Calculated properties

formula & symmetry & system & observed & functional & remark & result \\
\hline
non-defective Si-O bond near the SiO$_2$-on-Si$_{0.5}$Ge$_{0.5}$(001) interface (Si$_{0.5}$Ge$_{0.5}$ strained to Si) & - & 0.8 Å into the amorphous SiO2 from interface 1, total charge 0, reaction: Si-O + HF → Si-F + H-O & - & HSE & one path at one site in one model; an end point may not be fully relaxed; not checked against measurements & initial-state energy relative to the isolated neutral site and gas-phase HF 0.01 eV; transition-state energy, E$_{TS}$, with the bare neutral site and HF in the gas phase as the energy zero 1.69 eV; relative energy of the final state (zero: separated neutral site and HF gas molecule) 1.31 eV \\
H-capped Si(110) (one H per first-layer Si) functionalized with 9.6 F per nm² by displacement of H & - & recoil ejection of SiF from the surface, SiF group with 3 Si–Si bonds to the solid and its Si at 1.34 Å below the outermost atom, launched as a whole with 8.71 eV along the outward normal, 1.25 nm² surface cell, T = 0 K, single trajectory & - & r²SCAN molecular dynamics & - & restoring force on SiF at 8.89 fs 2.98 eV/Å; restoring force on SiF at 18.4 fs 3.85 eV/Å; restoring force on SiF at 29.08 fs 3.26 eV/Å; restoring force on SiF at 42.29 fs 2.34 eV/Å; restoring force on SiF at 58.42 fs 2.07 eV/Å; restoring force on SiF at 80.29 fs 0.89 eV/Å \\
SrF2 & Fm-3m & fluorite-type structure & a = 5.8 Å & GGA-PBEsol & - & length of lattice vector a 5.761 angstrom \\
hydroxylated monoclinic HfO2(-111), with 2.3 terminal OH and 2.3 bridging OH per nm² & - & band of the O-H stretch of hydrogen-bonded OH bonded to three Hf (one mode per cell) at the reacting site after the step O-H* + O-MoO2Cl* → (O)2MoO2* + HCl (earlier: MoO2Cl2 binds at O-H and loses Cl as HCl), 1.3 nm² cell & - & rev-vdW-DF2 & such values missed their lab check in r2SCAN+rVV10; other bonds also changed, which the equation doesn't show; the product may have lower forms & harmonic normal-mode frequency 3476 1/cm \\
near-interfacial O vacancy in the HfO$_2$/GaAs(001) heterostructure (Ga-terminated substrate) & - & 3.5 Å into the amorphous HfO2 from interface 2, the lower cation-terminated (001) face of GaAs against HfO2, at a site bonded to 2 Hf & - & r²SCAN & one site in one model; shallow levels aren't counted; includes a wider rearrangement of the stack; the defect moves or rebonds away from this site; a lower structure may be missing & q (E$_{VBM}$ ≤ E$_F$ ≤ E$_{CBM}$, GaAs) 2 e \\
amorphous ternary oxide containing gallium and zinc in a mole ratio of 1 to 5 & - & O atom (neighbours Zn at 1.87 Å (which has 4 O), Zn at 1.89 Å (4 O), Zn at 1.90 Å (4 O)), defect-free, melt-quenched sample 3, broadened by 1 eV, energy scale aligned to the experimental peak of ZnO & - & r²SCAN with half a core hole & such values missed their lab check; a learned potential made the glass & photon energy at which the O K-edge absorption cross section first reaches 0.25 Mb 531.57 eV; E$_{centroid}$ (O K-edge XAS, 528–548 eV) 538.89 eV; O K-edge XANES peak energy (peak 1 of 3) 535.4 eV; O K-edge absorption peak energy (2nd of 3 peaks) 542.0 eV; photon energy at the 3rd of 3 O K-edge absorption maxima 544.1 eV \\
a Si vacancy near the interface of nitrided SiO2 on the polar faces of 4H-SiC & - & 1.3 Å into the 4H-SiC from interface 2, the C face, (000-1), of 4H-SiC against nitrided SiO2, at a site bonded to 2 C + 2 N, Fermi level at the VBM of 4H-SiC, against Si & - & HSE & one site in one model; the defect moves or rebonds away from this site; includes a wider rearrangement of the stack; not converged with the cell's size; not checked against measurements & ΔE$_f$, charge state +2 1.52 eV; ΔE$_f$, charge state +1 3.17 eV \\
Co & Fm$\bar{3}$m & solute Cu on the (111) surface, copper adatom in a threefold fcc hollow of the terrace, coverage of one atom per 7.3 Å of step, on unreconstructed vicinal (332) with terraces of width 11.3 Å and close-packed B steps exposing triangular microfacets & - & GGA-PBEsol & - & magnetic moment on the Cu atom 0.1 μ_B \\
4% biaxially tensile-strained free-standing ML 2H-WS$_2$ containing one P_S defect & - & - & - & HSE & a lower bound, as the guest's own compounds aren't counted; not checked against measurements & neutral formation energy, W-rich, with P from black P 0.54 eV; neutral formation energy, S-rich, with P from black P 1.83 eV \\
ordered Mg$_{0.5}$Zn$_{0.5}$O & Pmc2$_1$ & ruthenium at the magnesium position, ordered alloy & - & HSE & - & q$_{min}$ (lowest stable charge state) 0.00 e \\
net reaction WOCl$_4$ (gas) + 2 H$_2$O (gas) ⟶ W (solid) + 3/2 O$_2$ (gas) + 4 HCl (gas) & - & - & - & CCSD(T) with measured sublimation enthalpies & - & 298 K reaction enthalpy 8.13 eV \\
GaN(0001), with three Cl for every four top Ga atoms & - & reaction Ga(SCH3)* + Cl* + CH3SH(g) → Ga(SCH3)2* + HCl(g) at a top Ga atom (originally bonded to 3 N and 2 Cl), 1.05 nm² cell & - & r²SCAN+rVV10 & not checked against measurements; a state may be metastable; the polar slab has an unscreened field & energy of reaction for ligand uptake 0.14 eV \\